Simulation summary

1. Ga2BAs3 (P3m1), under 0.5 GPa pressure: SevenNet-0 (machine-learned potential) volume 20 Å³ per atom
2. hafnium germanate (HfGeO4) (Cmmm): LAK volume 11 Å³ per atom [measured: HfGeO4 (I41/a): volume 10.34 Å³/atom (diffraction)]
3. PtNiCu2 (C2/m), under 3 GPa pressure: EAM (force field) volume 12 Å³ per atom
4. SnBiVTe4 (R3m): rev-vdW-DF2 volume 30 Å³ per atom
5. Zn4WO7 (F-43m): DFT-LDA (remark: doubtful) volume 13 Å³ per atom
6. Pt2GeSi (Pmc21), +0.8% axial strain in the [100] direction: PET-MAD-S 1.6 (machine-learned potential) volume 16 Å³ per atom
7. CdCrSSe (R3m): SevenNet-0 (machine-learned potential) (remark: doubtful: it relaxed to a cell whose proportions differ from the given one's by over 8%) volume 20 Å³ per atom
8. RbCs4I3Br2 (P4/mmm): GGA-PBEsol volume 42 Å³ per atom